At the GGA-PBE level, Mg2Zn3O5 in R3m, #160 (ε_biax = -2.4% in the (0001) plane) shows a volume of 12 Å³/atom.

At the rVV10 level, zinc-blende CdSe in F-43m shows a volume of 30 Å³/atom. Experimentally, CdSe (P63mc) has a volume of 28.05 Å³/atom (diffraction).

At the PW91 level, w-BN in P63mc shows a volume of 6 Å³/atom. In the lab, BN (F-43m) shows a volume of 5.91 Å³/atom (diffraction).

At the DFT-LDA level, antifluorite potassium selenide shows a volume of 35 Å³/atom. Experiment gives K2Se (Fm-3m) a volume of 37.69 Å³/atom (diffraction).